DFT results

| compound | symmetry | system | theory | remark | result | experiment |
|---|---|---|---|---|---|---|
| ReTe2 | Pa-3 | - | LDA | doubtful: it includes the strain energy of another functional's geometry | relative energy vs. the R3m polymorph -2.38 meV per atom | - |
| Sn2GeSiO8 | C2 | -1% biaxial strain in the (001) plane | GGA-PBEsol | - | a-axis lattice constant 6.969 Å; lattice parameter b 6.957 Å; c 7.700 Å; density 4.146 g cm⁻³; mean nearest-neighbour distance 1.742 Å; shortest bond length from Si to its first coordination sphere 1.639 Å | - |
| Li3Ag3Sn2 | R3m | - | r²SCAN | - | a-axis lattice constant 4.649 Å; c 22.79 Å; density 6.795 g cm⁻³; mean nearest-neighbour distance 2.823 Å; shortest bond length from Sn to its first coordination sphere 2.798 Å; distance from Sn to its farthest first-shell neighbor 3.294 Å | - |
| RuNi3Si8 | R-3m | - | LAK | - | calculated bandgap 0.00 eV | - |
| Nb2S5 | Pmm2 | - | MACE-MPA-0 (machine-learned potential) | - | volume 22.9 Å³ per atom | - |
| SnGe2SiO8 | C2/m | -1.5% biaxial strain in the (001) plane | GGA-PBEsol | - | calculated bandgap 2.49 eV | - |
| WC-type NbN | P-6m2 | -3% biaxial strain in the (0001) plane | GGA-PBE | - | calculated bandgap 0.00 eV | unstrained NbN (δ, cubic, Fm-3m): band gap 0 eV (a metal, no gap) |
| Ga2AlP3 | C222 | +3% biaxial strain in the (010) plane | GFN1-xTB (tight binding) | - | energy relative to the unstrained structure 12.11 meV per atom; half-trace of the in-plane stress tensor (compression negative) 2.838 GPa | - |
| ZrHfN2 | P-6m2 | - | PET-OMat-S (machine-learned potential) | - | volume 11.9 Å³ per atom | - |
| Y2LuScO6 | P3m1 | P3m1 order with 10% unlike pairs | SevenNet-l3i5 (machine-learned potential) | - | volume 13.0 Å³ per atom | - |
| MgCdCu4Si2Se8 | Pm | -2% biaxial strain in the (001) plane | CHGNet 0.3.0 (machine-learned potential) | - | volume 22.7 Å³ per atom | - |
| AlO | F-43m | - | PBEsol+U | - | D(E) averaged from about 0.4 eV below to about 0.4 eV above EF 0.371 states/eV per atom | - |
| Gd3Pd6Ni2Ga | P63/mmc | - | PBE+U | - | highest spin moment of any atom 6.950 Bohr magnetons | - |
| Nb2O5 | Pbam | +1.5% biaxial strain in the (010) plane | r²SCAN | - | calculated minimum direct band gap 2.876 eV | unstrained Nb2O5 (orthorhombic T-phase, Pbam): band gap 3.42 eV (powder, UV-vis spectroscopy) |
| Ru5Co | P-3m1 | - | GGA-PBE | - | a-axis lattice constant 2.706 Å; c 25.29 Å; density 11.69 g cm⁻³; mean nearest-neighbour distance 2.610 Å | - |
| PtSb4 | Ccce | - | GGA-PBE | - | volume 26.4 Å³ per atom | - |
| Ni3Fe | C2/m | - | EAM (force field) | - | volume 11.1 Å³ per atom | Ni3Fe (Pm-3m): volume 11.14 Å³/atom (diffraction) |
| NaZnP | P4/nmm | -3% uniaxial strain along [001] | GGA-PBE | - | volume 18.9 Å³ per atom | - |
| ZnCdGaSc3O8 | R3m | - | r²SCAN+D3(BJ) | - | polycrystalline shear modulus in the Voigt-Reuss-Hill approximation 63.67 GPa; Hill Young's modulus EH 169.5 GPa; elastic stiffness constant C11 274.4 GPa; elastic stiffness constant C12 130.1 GPa; elastic stiffness constant C13 108.0 GPa | - |
| Mg2SnSiO6 | R3 | +3.6% uniaxial strain along [0001] | GGA-PBE | without LO-TO splitting | highest phonon wavenumber at q = 0 (without LO–TO splitting) 657 cm-1 | - |
| MgSnTa2O8 | Amm2 | +1% biaxial strain in the (010) plane | GGA-PBE | - | a-axis lattice constant 6.424 Å; lattice parameter b 5.639 Å; c 9.477 Å; density 6.123 g cm⁻³; mean nearest-neighbour distance 1.934 Å; shortest bond length from Ta to its first coordination sphere 1.838 Å | - |
| perovskite-type YRh3B | Pm-3m | +4.5% biaxial strain in the (110) plane | SevenNet-l3i5 (machine-learned potential) | - | volume 15.6 Å³ per atom | unstrained YRh3B (Pm-3m): volume 14.44 Å³/atom (diffraction) |
| InOBr | Pmmn | +3% uniaxial strain along [010] | PBE+D3(BJ) | - | a-axis lattice constant 3.628 Å; lattice parameter b 4.220 Å; c 8.604 Å; density 5.312 g cm⁻³; mean nearest-neighbour distance 2.362 Å; shortest bond length from In to its first coordination sphere 2.201 Å | InOBr (Pmmn): a = 3.611 Å (quoted from ICSD 24059, on the paper's own axes) |
| La3Tl | Pm-3m | +2.4% biaxial strain in the (001) plane, other dimensions held | rev-vdW-DF2 | - | D(E) averaged from about 0.2 eV below to about 0.2 eV above EF 1.367 states/eV per atom; mean magnitude of the group velocity on the Fermi surface 2.796 10⁵ m/s | - |